DFT results

r2SCAN predicts that In5Ni [I4/mcm] ((001) biaxial strain, ε = -1.5%) has an a of 6.916 Å, a c of 11.02 Å, a theoretical density of 7.971 g/cc, a mean nearest-neighbor separation of 2.829 Å, a shortest Ni–X distance (X in the first shell) of 2.756 Å and a longest Ni–neighbour distance in the first coordination sphere of 2.866 Å. r2SCAN predicts that CGe7 [Pmm2] has an a of 3.817 Å, a unit cell dimension b of 7.673 Å, a c of 5.397 Å, a theoretical density of 5.468 g/cc and a mean nearest-neighbor separation of 2.234 Å. HSE06+D3 gives CClF3 [Cmc21] an a of 7.277 Å, a unit cell dimension b of 9.699 Å, a c of 4.783 Å, a theoretical density of 2.055 g/cc, a mean nearest-neighbor separation of 1.414 Å and a shortest F–X distance (X in the first shell) of 1.333 Å. r2SCAN+D3(BJ) gives Mo2S8TaTi [P-6m2] (+1.6% strain applied along the [1-100] axis) an a of 3.281 Å, a c of 24.35 Å, a theoretical density of 5.004 g/cc, a mean nearest-neighbor separation of 2.424 Å, a shortest S–X distance (X in the first shell) of 2.412 Å and a longest S–neighbour distance in the first coordination sphere of 2.462 Å. r2SCAN predicts that CoIrSb2O8 [P-1] (+0.75% biaxial strain in the (010) plane) has an a of 4.589 Å, a unit cell dimension b of 5.267 Å, a c of 6.015 Å, a theoretical density of 7.638 g/cc, a mean nearest-neighbor separation of 1.922 Å and a shortest O–X distance (X in the first shell) of 1.850 Å. HSE06 predicts that Ga2In2STe5 [Cm] ((100) biaxial strain, ε = +4.5%) has an a of 14.05 Å, a unit cell dimension b of 4.390 Å, a c of 12.81 Å, a theoretical density of 4.834 g/cc, a mean nearest-neighbor separation of 2.614 Å and a shortest S–X distance (X in the first shell) of 2.523 Å. PBEsol gives Br5Cs2Li2Na [P1] (-3% strain applied along the [100] axis) an a of 4.327 Å, a unit cell dimension b of 8.156 Å, a c of 10.11 Å, a theoretical density of 3.621 g/cc, a mean nearest-neighbor separation of 2.817 Å and a shortest Cs–X distance (X in the first shell) of 3.495 Å. PBEsol gives Ni5Ru [Amm2] an a of 4.059 Å, a unit cell dimension b of 2.501 Å, a c of 12.98 Å, a theoretical density of 9.943 g/cc, a mean nearest-neighbor separation of 2.465 Å and a shortest Ni–X distance (X in the first shell) of 2.449 Å. r2SCAN gives Ca3O6Ta [C2/m] ((100) biaxial strain, ε = +4.5%) an a of 9.868 Å, a unit cell dimension b of 6.086 Å, a c of 5.967 Å, a theoretical density of 4.596 g/cc, a mean nearest-neighbor separation of 2.106 Å and a shortest Ca–X distance (X in the first shell) of 2.316 Å. r2SCAN gives BaAu2Al2 [P4/nmm] (at 1 GPa) an a of 4.600 Å, a c of 10.57 Å, a theoretical density of 8.689 g/cc, a mean nearest-neighbor separation of 2.812 Å, a shortest Au–X distance (X in the first shell) of 2.628 Å and a longest Au–neighbour distance in the first coordination sphere of 2.692 Å. HSE06+D3 gives O2Se [P212121] an a of 4.328 Å, a c of 8.031 Å, a theoretical density of 4.059 g/cc, a mean nearest-neighbor separation of 1.670 Å, a shortest O–X distance (X in the first shell) of 1.615 Å and a longest O–neighbour distance in the first coordination sphere of 1.842 Å. Measurements on O2Se (downeyite, P42/mbc) find a density of 4.15 g/cm³. PBEsol gives O4SiZn2 phase II (-1% strain applied along the [001] axis) an a of 7.062 Å, a c of 6.373 Å, a theoretical density of 4.657 g/cc, a mean nearest-neighbor separation of 1.736 Å, a shortest Zn–X distance (X in the first shell) of 1.959 Å and a longest Zn–neighbour distance in the first coordination sphere of 1.963 Å. In the lab, unstrained O4SiZn2 (I-42d) shows a = 7.007, c = 6.464 Å (diffraction structure refinement). In the lab, unstrained O4SiZn2 (willemite, R-3) shows a density of 4 g/cm³ (specific gravity of mineral). r2SCAN+D3(BJ) gives LuSe5 [Cmcm] ((010) biaxial strain, ε = +1.5%) an a of 3.917 Å, a unit cell dimension b of 14.72 Å, a c of 11.35 Å, a theoretical density of 5.783 g/cc, a mean nearest-neighbor separation of 2.620 Å and a shortest Se–X distance (X in the first shell) of 2.405 Å. PBEsol predicts that IrMn3RhSe8 [Cm] (remark: not the ground state) has an a of 12.45 Å, a unit cell dimension b of 7.197 Å, a c of 6.405 Å, a theoretical density of 6.708 g/cc, a mean nearest-neighbor separation of 2.464 Å and a conventional-cell β of 109.6 deg. PBEsol predicts that V6NiSi [Pm-3] has an a of 4.632 Å, a theoretical density of 6.555 g/cc and a mean nearest-neighbor separation of 2.371 Å. HSE06 predicts that AsCsK2O4 [I-42m] has an a of 6.407 Å, a c of 8.038 Å, a theoretical density of 3.523 g/cc and a mean nearest-neighbor separation of 2.134 Å. r2SCAN gives MoS8SrW5 [P1] (10 GPa) an a of 6.373 Å, a unit cell dimension b of 6.378 Å, a c of 6.387 Å, a theoretical density of 8.707 g/cc, a mean nearest-neighbor separation of 2.417 Å and a shortest Sr–X distance (X in the first shell) of 2.755 Å. r2SCAN predicts that Ga4AlN2As3 [R3m] (-1% uniaxial strain along [1-100]) has an a of 3.648 Å, a c of 45.60 Å, a theoretical density of 5.257 g/cc, a mean nearest-neighbor separation of 2.165 Å, a shortest As–X distance (X in the first shell) of 2.337 Å and a longest As–neighbour distance in the first coordination sphere of 2.445 Å. r2SCAN+rVV10 predicts that C2GeSi [R3m] ((0001) biaxial strain, ε = -2%) has an a of 2.837 Å, a c of 39.73 Å, a theoretical density of 4.487 g/cc, a mean nearest-neighbor separation of 1.836 Å, a shortest Si–X distance (X in the first shell) of 1.791 Å and a longest Si–neighbour distance in the first coordination sphere of 1.838 Å. HSE06 gives CsH8Pd2Rb3 [P-4] (2 GPa) an a of 5.784 Å, a c of 8.302 Å, a theoretical density of 3.648 g/cc, a mean nearest-neighbor separation of 2.002 Å, a shortest Cs–X distance (X in the first shell) of 2.934 Å and a longest Cs–neighbour distance in the first coordination sphere of 3.044 Å. HSE06 predicts that Rb2K2AgAuP2 [Pm] has an a of 6.356 Å, a unit cell dimension b of 12.40 Å, a c of 6.360 Å, a theoretical density of 4.234 g/cc, a mean nearest-neighbor separation of 2.918 Å and a conventional-cell β of 105.5 deg. r2SCAN+D3(BJ) predicts that Se5Ti [Cmcm] ((010) biaxial strain, ε = +2.4%) has an a of 3.648 Å, a unit cell dimension b of 13.29 Å, a c of 12.42 Å, a theoretical density of 4.882 g/cc, a mean nearest-neighbor separation of 2.499 Å and a shortest Ti–X distance (X in the first shell) of 2.627 Å. r2SCAN gives a two-dimensional (2D) nanosheet of ReS3SeW (uniaxial strain of +1% parallel to the shortest primitive vector) an a of 3.214 Å, a unit cell dimension b of 5.613 Å, a mean nearest-neighbor separation of 2.408 Å, a thickness t measured between outermost atomic centres of 3.247 Å, a shortest Re–X distance (X in the first shell) of 2.364 Å and a longest Re–neighbour distance in the first coordination sphere of 2.539 Å. HSE06+D3 predicts that C2N2Zn [I-42d] has an a of 8.994 Å, a c of 10.55 Å, a theoretical density of 1.828 g/cc, a mean nearest-neighbor separation of 1.320 Å, a shortest N–X distance (X in the first shell) of 1.155 Å and a longest N–neighbour distance in the first coordination sphere of 1.155 Å. When C2N2Zn (phase not stated) is measured, the density is 1852 kg/m³ (298 K).